Computed values

Within HSE06, monoclinic ScCuSSe (space group C2/m, No. 12) is found to have a cell volume per atom of 19.9 Å^3/atom. Within PBEsol, monoclinic Sr₂CoN₂O₈ (space group C2/m, No. 12) (at 4 gigapascals) (remark: doubtful) is found to have a cell volume per atom of 12.1 Å^3/atom. Within MACE-MPA-0 (machine-learned potential), monoclinic Sc₂Mn₂Ga₂C (space group C2/m, No. 12) (at 5 gigapascals) is found to have a cell volume per atom of 14.1 Å^3/atom. Within HSE06+D3, alpha-O (space group C2/m) (+2% uniaxial strain along [010]) (remark: doubtful: two programs disagree under rVV10) is found to have a cell volume per atom of 19.0 Å^3/atom. Within SG4, tetragonal Mg₃Pt₄Al (space group I4/mmm, No. 139) is found to have a cell volume per atom of 15.0 Å^3/atom. Within PBEsol, rhombohedral Mg₃VNi₄ (space group R3̄m, No. 166) is found to have a cell volume per atom of 13.1 Å^3/atom. tetragonal PtHg₈ (space group I4/mmm, No. 139) was studied in HSE06, where its cell volume per atom equals 22.1 Å^3/atom. trigonal LaBiO₃ (space group P3̄m1, No. 164) was studied in PBEsol, where its cell volume per atom equals 15.6 Å^3/atom. rhombohedral NbSeSH (space group R3m, No. 160) (uniaxial strain ε = -4.5% along [112̄0]) was studied in HSE06+D3, where its cell volume per atom equals 15.2 Å^3/atom. Measurements on unstrained Sr3V2O8 (R-3m) find a volume of 14.10 Å³/atom (diffraction). Within HSE06, Sr3V2O8 (space group R-3m) (-1% biaxial strain in the (10-10) plane) is found to have a cell volume per atom of 14.0 Å^3/atom. Experimentally, unstrained ZnO (P63mc) has a volume of 11.90 Å³/atom (298 K, diffraction). Within LDA+U, rocksalt ZnO (uniaxial strain ε = +1.5% along [001]) is found to have a cell volume per atom of 8.9 Å^3/atom. Within PBEsol, monoclinic VCoFe₆Pt₂Ni₆ (space group Cm, No. 8) (remark: doubtful) is found to have a cell volume per atom of 11.4 Å^3/atom.